Computed values

Within B3LYP, BiSbTeSe2 (space group R3m) (remark: it relaxed far from the starting structure) is found to have a static k value of 164.0. Measurements on BiSbTeSe2 (alloy, R-3m) find a static permittivity of 200 (in the basal plane, Drude-Lorentz fit of far-infrared reflectivity).
Within r2SCAN+U, cubic Co3O4 (remark: with HSE06's ε∞) is found to have a highest Γ-point phonon frequency including LO-TO splitting of 729 1/cm.
Within SCAN, Mo4GaS8 (space group F-43m) is found to have a spin magnetic moment μS on the molybdenum atom of 0.17 μ_B.
Pb2RbCl5 (space group P21/c) was studied in vdW-DF3-opt2, where its E_form equals -1.58 eV/atom.
Within r2SCANh, Al3SrLiN4 (space group P-1) is found to have an E_form of -1.38 eV/atom.
layered perovskite Nb2Sr2O7 (space group Cmc21) was studied in hybrid DFT (HSE06), where its V/N equals 13.9 Å^3/atom. In the lab, it shows a volume of 13.58 Å³/atom (diffraction).
Within r2SCAN+D4, Laves phase Bi2Cs is found to have a longitudinal velocity of sound of 2.41 km s⁻¹, a shear sound velocity of 1.20 km s⁻¹ and a Debye temperature θD of 119 K. Measurements on it find a Debye temperature of 123 K (single crystal, calorimetric, low-temperature specific heat).
perovskite RbMnF3 (space group Pm-3m) was studied in r2SCAN+rVV10, with HSE06's ε∞, where its static k value equals 7.7. As measured, RbMnF3 (Pm-3m) has a static permittivity of 7.1 (single crystal, infrared reflectivity at room temperature).